Compound	Symmetry	System	Method	Result	lab value
Pt2Si	I4/mmm	at 6 GPa	GGA-PBEsol	a-axis lattice constant 3.905 angstrom; c lattice constant 5.869 angstrom; mass density 15.52 g cm⁻³; mean nearest-neighbour distance 2.442 angstrom; minimum first-shell distance around Si 2.442 angstrom; longest Si bond length in the first coordination shell 2.442 angstrom	Pt2Si (I4/mmm) at ambient pressure: density 16.268 g/cm³ (X-ray); Pt2Si (ZrH2 type, I4/mmm) at ambient pressure: a = 3.93, c = 5.92 Å
tetragonal GaBP₂	P4̄m2, No. 115	at 3 GPa	GGA-PBEsol	a-axis lattice constant 3.442 angstrom; c lattice constant 5.097 angstrom; mass density 3.918 g cm⁻³; mean nearest-neighbour distance 2.086 angstrom; minimum first-shell distance around B 2.023 angstrom; longest B bond length in the first coordination shell 2.023 angstrom	-
D022 Al₃Ti	-	-	GGA-PBEsol	a-axis lattice constant 3.816 angstrom; c lattice constant 8.556 angstrom; mass density 3.434 g cm⁻³; mean nearest-neighbour distance 2.698 angstrom; minimum first-shell distance around Al 2.698 angstrom; longest Al bond length in the first coordination shell 2.866 angstrom	a = 3.844, c = 8.596 Å (D0_22), density 3.3 g/cm³
ScGaN2	P3m1	+1.5% biaxial strain in the (0001) plane	GGA-PBEsol	a-axis lattice constant 3.409 angstrom; c lattice constant 5.115 angstrom; mass density 4.603 g cm⁻³; mean nearest-neighbour distance 1.991 angstrom; minimum first-shell distance around Ga 1.946 angstrom; longest Ga bond length in the first coordination shell 2.030 angstrom	-
tetragonal B₂AsSb	P4̄m2, No. 115	-1.5% (001) biaxial strain	GGA-PBEsol	a-axis lattice constant 3.482 angstrom; c lattice constant 5.065 angstrom; mass density 5.903 g cm⁻³; mean nearest-neighbour distance 2.124 angstrom; minimum first-shell distance around Sb 2.216 angstrom; longest Sb bond length in the first coordination shell 2.216 angstrom	-
rock-salt BaSe	Fm-3m	at 8 GPa	GGA-PBEsol	a-axis lattice constant 6.258 angstrom; mass density 5.863 g cm⁻³; mean nearest-neighbour distance 3.129 angstrom; minimum first-shell distance around Se 3.129 angstrom; longest Se bond length in the first coordination shell 3.129 angstrom; volume strain εV -13.41 %	BaSe (Fm-3m) at ambient pressure: a = 6.6 Å; BaSe (cubic, Fm-3m) at ambient pressure: density 5.02 g/cm³ (298 K)
SnSi3	P3m1	-1.6% biaxial strain in the (0001) plane	r²SCAN	a-axis lattice constant 3.961 angstrom; c lattice constant 6.724 angstrom; mass density 3.689 g cm⁻³; mean nearest-neighbour distance 2.406 angstrom; minimum first-shell distance around Sn 2.507 angstrom; longest Sn bond length in the first coordination shell 2.600 angstrom	-
rhombohedral ZnK₄As₂	R3̄m, No. 166	+2% (0001) biaxial strain	GGA-PBEsol	a-axis lattice constant 5.801 angstrom; c lattice constant 26.54 angstrom; mass density 2.394 g cm⁻³; mean nearest-neighbour distance 2.906 angstrom; minimum first-shell distance around Zn 2.292 angstrom; longest Zn bond length in the first coordination shell 2.292 angstrom	unstrained ZnK4As2 (R-3m): a = 5.753, c = 26.866 Å (293 K, diffraction structure refinement)
delafossite CuRhO2	R-3m	-	r²SCAN	a-axis lattice constant 3.089 angstrom; c lattice constant 17.07 angstrom; mass density 7.008 g cm⁻³; mean nearest-neighbour distance 1.887 angstrom; minimum first-shell distance around Rh 2.051 angstrom; longest Rh bond length in the first coordination shell 2.051 angstrom	a = 3.075, c = 17.165 Å (diffraction)
anti-CdCl2-type Cs₂O	R3̄m, No. 166	at 4.5 GPa	GGA-PBEsol	a-axis lattice constant 3.900 angstrom; c lattice constant 18.32 angstrom; mass density 5.820 g cm⁻³; mean nearest-neighbour distance 2.723 angstrom; minimum first-shell distance around Cs 2.723 angstrom; longest Cs bond length in the first coordination shell 2.723 angstrom	Cs2O (C19 (CdCl2 type), R-3m) at ambient pressure: a = 4.28 Å; Cs2O (hexagonal, R-3m) at ambient pressure: density 4.65 g/cm³ (298 K)
α-Ta2C	P-3m1	+1% uniaxial strain along [0001]	GGA-PBEsol	a-axis lattice constant 3.089 angstrom; c lattice constant 4.970 angstrom; mass density 15.12 g cm⁻³; mean nearest-neighbour distance 2.180 angstrom; minimum first-shell distance around Ta 2.180 angstrom; longest Ta bond length in the first coordination shell 2.180 angstrom	unstrained Ta2C (P-3m1): a = 3.103, c = 4.938 Å (experimental value quoted from Bowman), density 15.04 g/cm³ (X-ray)
cubic NaSbF₆	Fm3̄m, No. 225	-	r²SCAN	a-axis lattice constant 8.274 angstrom; mass density 3.034 g cm⁻³; mean nearest-neighbour distance 1.936 angstrom; minimum first-shell distance around Sb 1.892 angstrom; longest Sb bond length in the first coordination shell 1.892 angstrom	a = 8.184 Å (diffraction)
D022 TaAl3	I4/mmm	-	GGA-PBEsol	a-axis lattice constant 3.829 angstrom; c lattice constant 8.501 angstrom; mass density 6.978 g cm⁻³; mean nearest-neighbour distance 2.708 angstrom	a = 5.433 Å (D0_22 type, larger face-centred cell), density 7.02 g/cm³ (given as specific gravity)
B3 ZnO	-	at 15 GPa	GGA-PBEsol	a-axis lattice constant 4.424 angstrom; mass density 6.241 g cm⁻³; mean nearest-neighbour distance 1.916 angstrom; minimum first-shell distance around Zn 1.916 angstrom; longest Zn bond length in the first coordination shell 1.916 angstrom; volume strain εV -8.095 %	ZnO (zinc blende, F-43m) at ambient pressure: a = 4.463 Å; ZnO (zincite, P63mc) at ambient pressure: density 5.61 g/cm³
rhombohedral YKS₂	R3̄m, No. 166	-1.5% (0001) biaxial strain	GGA-PBEsol	a-axis lattice constant 3.931 angstrom; c lattice constant 21.93 angstrom; mass density 3.261 g cm⁻³; mean nearest-neighbour distance 2.823 angstrom; minimum first-shell distance around S 2.720 angstrom; longest S bond length in the first coordination shell 2.720 angstrom	unstrained YKS2 (α-NaFeO2 type, R-3m): a = 4.022, c = 21.85 Å
tetragonal TiPbO₃	P4mm, No. 99	+1% (001) biaxial strain	GGA-PBEsol	a-axis lattice constant 3.911 angstrom; c lattice constant 4.079 angstrom; mass density 8.067 g cm⁻³; mean nearest-neighbour distance 2.009 angstrom; minimum first-shell distance around Pb 2.531 angstrom; longest Pb bond length in the first coordination shell 2.795 angstrom	unstrained TiPbO3 (P4mm): density 7.9 g/cm³ (single crystal); unstrained TiPbO3 (tetragonal perovskite type, P4mm): a = 3.896, c = 4.136 Å
MgZnSe2	R-3m	-	r²SCAN	a-axis lattice constant 3.817 angstrom; c lattice constant 18.67 angstrom; mass density 5.237 g cm⁻³; mean nearest-neighbour distance 2.684 angstrom; minimum first-shell distance around Se 2.669 angstrom; longest Se bond length in the first coordination shell 2.726 angstrom	-
β-Cu₂BaS₂	-	-	r²SCAN	a-axis lattice constant 3.888 angstrom; c lattice constant 12.63 angstrom; mass density 5.712 g cm⁻³; mean nearest-neighbour distance 2.565 angstrom	a = 3.91 Å
cubic RuSe₂	Pa3̄, No. 205	at 3 GPa	GGA-PBEsol	a-axis lattice constant 5.884 angstrom; mass density 8.444 g cm⁻³; mean nearest-neighbour distance 2.446 angstrom; minimum first-shell distance around Ru 2.446 angstrom; longest Ru bond length in the first coordination shell 2.446 angstrom; volume strain εV -1.757 %	RuSe2 (C2 (pyrite type), Pa-3) at ambient pressure: a = 5.93 Å (diffraction); RuSe2 (pyrite, Pa-3) at ambient pressure: density 8.25 g/cm³
hexagonal PtRu₃	P6̄m2, No. 187	-	GGA-PBEsol	a-axis lattice constant 2.711 angstrom; c lattice constant 8.652 angstrom; mass density 15.02 g cm⁻³; mean nearest-neighbour distance 2.618 angstrom	-
half-Heusler NiHfSi	-	-	GGA-PBEsol	a-axis lattice constant 5.720 angstrom; mass density 9.413 g cm⁻³; mean nearest-neighbour distance 2.477 angstrom	-
fcc Ca	Fm-3m	at 2 GPa	GGA-PBEsol	a-axis lattice constant 5.282 angstrom; mass density 1.806 g cm⁻³; mean nearest-neighbour distance 3.735 angstrom; minimum first-shell distance around Ca 3.735 angstrom; longest Ca bond length in the first coordination shell 3.735 angstrom; volume strain εV -9.167 %	Ca (cubic, Fm-3m) at ambient pressure: density 1.54 g/cm³; Ca (α, fcc, Fm-3m) at ambient pressure: a = 5.57 Å (electrolytic)
rhombohedral CdMgTe₂	R3m, No. 160	-	GGA-PBEsol	a-axis lattice constant 4.578 angstrom; c lattice constant 22.34 angstrom; mass density 4.814 g cm⁻³; mean nearest-neighbour distance 2.794 angstrom	-
zinc-blende InP	F-43m	+1.2% uniaxial strain along [111]	GGA-PBEsol	a-axis lattice constant 5.894 angstrom; mass density 4.730 g cm⁻³; mean nearest-neighbour distance 2.549 angstrom; minimum first-shell distance around In 2.549 angstrom; longest In bond length in the first coordination shell 2.561 angstrom; avg. transverse strain εT -0.280 %	unstrained InP (F-43m): density 4.787 g/cm³ (300 K); unstrained InP (zincblende, F-43m): a = 5.869 Å (table headed low temperature)
trigonal AlBN₂	P3m1, No. 156	-	GGA-PBEsol	a-axis lattice constant 2.850 angstrom; c lattice constant 4.664 angstrom; mass density 3.330 g cm⁻³; mean nearest-neighbour distance 1.641 angstrom; minimum first-shell distance around N 1.518 angstrom; longest N bond length in the first coordination shell 1.890 angstrom	-
rock-salt TaC	Fm-3m	-	GGA-PBEsol	a-axis lattice constant 4.439 angstrom; mass density 14.65 g cm⁻³; mean nearest-neighbour distance 2.219 angstrom	a = 4.456 Å, density 14.48 g/cm³ (theoretical (fully dense))
half-Heusler MgLiAs	-	-	GGA-PBEsol	a-axis lattice constant 6.153 angstrom; mass density 3.026 g cm⁻³; mean nearest-neighbour distance 2.665 angstrom; average nearest-neighbor distance around Mg (CN = 4) 2.665 angstrom	a = 6.21 Å
tetragonal NbTa₃C₄	I4/mmm, No. 139	-	GGA-PBEsol	a-axis lattice constant 4.443 angstrom; c lattice constant 8.883 angstrom; mass density 12.95 g cm⁻³; mean nearest-neighbour distance 2.216 angstrom	-
tetragonal Be₂SrN₂	I4/mcm, No. 140	-	GGA-PBEsol	a-axis lattice constant 5.601 angstrom; c lattice constant 7.456 angstrom; mass density 3.796 g cm⁻³; mean nearest-neighbour distance 1.858 angstrom	a = 5.621, c = 7.551 Å (diffraction)
GaAlN2	I-42d	-	GGA-PBEsol	a-axis lattice constant 4.434 angstrom; c lattice constant 8.883 angstrom; mass density 4.744 g cm⁻³; mean nearest-neighbour distance 1.906 angstrom	-
trigonal PtRb₂C₂	P3̄m1, No. 164	-	r²SCAN	a-axis lattice constant 5.405 angstrom; c lattice constant 5.203 angstrom; mass density 4.920 g cm⁻³; mean nearest-neighbour distance 2.165 angstrom	a = 5.369, c = 5.224 Å (diffraction)
L10 CuAu	-	at 9 GPa	GGA-PBEsol	a-axis lattice constant 2.787 angstrom; c lattice constant 3.495 angstrom; mass density 15.94 g cm⁻³; mean nearest-neighbour distance 2.634 angstrom; minimum first-shell distance around Au 2.634 angstrom; longest Au bond length in the first coordination shell 2.787 angstrom	CuAu (tetra-auricupride, P4/mmm) at ambient pressure: density 15.03 g/cm³; CuAu (P4/mmm) at ambient pressure: a = 2.8, c = 3.67 Å (diffraction)